Calculated properties

r²SCAN run on TiAl3-type VPt3, +2% biaxial strain in the (100) plane finished: mean atomic volume = 15.0 Å3/atom [expt.: unstrained VPt3 (I4/mmm): volume = 14.36 Å³/atom (diffraction)]